First-principles data

r2SCAN predicts that orthorhombic Li3AuCdAlAs3(011) surface (C2221, #20) has an ionization energy of 4.53 eV.
r2SCAN gives the (010) surface of CsRbIr2Ta2O12 (Imm2) an ionization energy of 5.99 eV.
r²SCAN+rVV10 gives tetragonal Cs2PdI2Cl4(101) surface (I4/mmm, #139) an ionization energy of 6.06 eV.
PBEsol gives rhombohedral Cs6HgTl6Ge6(10-11) surface (R-3, #148) an ionization energy of 2.65 eV.
r2SCAN predicts that orthorhombic MgAlSiP3(310) surface (C2221, #20) has an ionization energy of 5.71 eV.
r2SCAN predicts that triclinic Cs2Al2OSe3(110) surface (P-1, #2) has an ionization energy of 4.42 eV.
r2SCAN predicts that scheelite-type zirconium silicate(001) surface has an ionization energy of 7.71 eV.
r²SCAN+U predicts that orthorhombic chromium niobate(001) surface (Pbcn, #60) has an ionization energy of 6.99 eV.
r²SCAN+rVV10 gives rhombohedral nickel stannate(0001) surface (R-3, #148) an ionization energy of 5.63 eV.
r²SCAN+rVV10 predicts that the (001) surface of HgIn2Se4 (P-42m) has an ionization energy of 5.54 eV.
r²SCAN+rVV10 gives orthorhombic BSBr(001) surface (P212121, #19) an ionization energy of 6.65 eV.
r2SCAN predicts that orthorhombic magnesium orthostannate(010) surface (Pbam, #55) has an ionization energy of 6.94 eV.
r2SCAN gives cubic Ca6CBi2O(111) surface (Fm-3m, #225) an ionization energy of 3.46 eV.
r²SCAN+rVV10 predicts that rock-salt tin selenide(100) surface (Fm-3m, #225) has an ionization energy of 4.02 eV. When SnSe (orthorhombic (GeS-type, Pnma)) is measured, the ionisation energy is 4.92 eV ((100) face, XPS secondary cut-off).
r2SCAN gives monoclinic CoGaO3(20-1) surface (C2/m, #12) (NSP calculation) an ionization energy of 6.31 eV.
r²SCAN+U predicts that the (20-1) surface of Na2NiTiO4 (C2/c) has an ionization energy of 4.66 eV.